First-principles data

Calculations on IrRhNdLaO6 (Cm) (temperature: 300) with Boltzmann equation in r²SCAN yield a r²SCAN-calculated mean κ_ph at 300 K of 18.4 W m-1 K-1, a minimum over directions of the lattice thermal conductivity κ_l at 300 K from r2SCAN Boltzmann transport of 13.08 W m-1 K-1, a ratio of maximum to minimum directional lattice thermal conductivity at 300 K from the Boltzmann transport equation with the r2SCAN functional of 2.08, a ⟨Γ/ω⟩ (phonon BTE, r2SCAN, 300 K) of 0.97 % and a wave-like tunneling fraction of the lattice thermal conductivity at 300 K from the Boltzmann transport equation with r2SCAN of 1.27 %. With r²SCAN, we obtain for ScZrMoTc3 (R3m) a ΔH_f of -0.28 eV per atom. Calculations on In2SnSe (I-42d) with HSE06 yield a ρ of 5.35 g/cc and a signed distance to the hull of all other phases (positive above) of 49 meV per atom. With r²SCAN with independent particles and HSE06's gap, at long wavelengths, we obtain for gallium(II) selenide (GaSe) (Pnnm) a long-wavelength birefringence in the independent-particle approximation of 0.520 and a long-wavelength refractive index (IPA) of 3.14. When GaSe (hexagonal, P-6m2) is measured, the size of the birefringence is 0.34 (approximate). When GaSe (phase not stated) is measured, the refractive index is 3 (at 514 nm). With anisotropic Eliashberg theory in r²SCAN, we obtain for ordered Hf0.5Zr0.25Ti0.25N (R-3m) an anisotropic Eliashberg T_c (r2SCAN) of 11.8 K. With HSE06, we obtain for ordered CaHf0.5Zr0.5S3 (P2_1/c) a computed smallest valence-to-conduction band separation at the same k-point of 2.16 eV and a computed fundamental gap including spin–orbit effects of 2.12 eV. With Boltzmann equation in r²SCAN, we obtain for VLiF6 (R-3) (temperature: 300) a ⟨Γ/ω⟩ (phonon BTE, r2SCAN, 300 K) of 10.60 %. Calculations on the (11-20) surface plane of HfYN2Cl (P3m1) with r²SCAN yield a surface energy of 1.28 J/m². With r²SCAN, we obtain for cristobalite-like boron orthophosphate an atomic volume of 10.5 Å³ per atom. Measurements on it find a volume of 10.38 Å³/atom (diffraction). With HSE06, we obtain for KIn3Se4 (I422) a computed electronic band gap of 2.10 eV. With r²SCAN, we obtain for AlBiSrBaO6 (F-43m) a ρ of 7.12 g/cc, a signed distance to the hull of all other phases (positive above) of 54 meV per atom and a cohesive energy E_c of 5.13 eV per atom. Calculations on Ga4Te5 (R32) with r²SCAN+rVV10 yield a magnetization M of 0.00 μB per atom.